DFT results

Calculations on Cl6 Mn1 Zr2 [#156] with r2SCAN+U yield a formation energy from the elements of -1.82 eV atom⁻¹.
With r2SCAN meta-GGA, we obtain for Ga1 Tc2 Ti1 [#123] a mass density of 8.93 g/cm^3, a cohesive energy of 5.33 eV atom⁻¹ and a density of states at the Fermi energy of 0.771 per eV per atom.
With GGA-PBEsol, we obtain for Au1 K1 S2 [#47] a formation energy from the elements of -0.57 eV atom⁻¹.
With r2SCAN meta-GGA, we obtain for Fe2 Rh1 V1 [#216] a volume per atom of 12.8 Å^3/atom.
Calculations on Cl6 Rb1 Ta1 [#216] with r2SCAN+rVV10 yield a magnetic moment per atom of 0.00 Bohr magnetons per atom.
Calculations on Ge4 Rh1 Ru3 [#146] with r2SCAN meta-GGA yield a formation energy from the elements of -0.30 eV atom⁻¹.
Experiment gives B2 Ce1 Rh3 (P6/mmm) a volume of 13.30 Å³/atom (diffraction). With GGA-PBE, we obtain for B2 Ce1 Rh3 [#191] a volume per atom of 13.4 Å^3/atom.
With r2SCAN meta-GGA, we obtain for Pd1 Sr1 Tl2 [#63] a bulk elastic modulus of 48 GPa.
In experiments on Ga3 Ru1 (P42/mnm), the volume is 17.56 Å³/atom (diffraction). With r2SCAN meta-GGA, we obtain for Ga3 Ru1 [#136] a volume per atom of 17.6 Å^3/atom.
In the lab, AuCd (phase not stated) shows a formation enthalpy of -9.28 kcal/mol (298.15 K). Calculations on AuCd [P6/mmm] with r2SCAN meta-GGA yield a formation energy from the elements of -0.17 eV atom⁻¹.
In experiments on Cu5O2(PO4)2 (P-1), the volume is 11.35 Å³/atom (diffraction). Calculations on Cu5O2(PO4)2 [P-1] with r2SCAN meta-GGA yield a volume per atom of 11.4 Å^3/atom.
With GGA-PBEsol, we obtain for As1 Fe2 O5 [#9] a magnetic moment per atom of 0.00 Bohr magnetons per atom.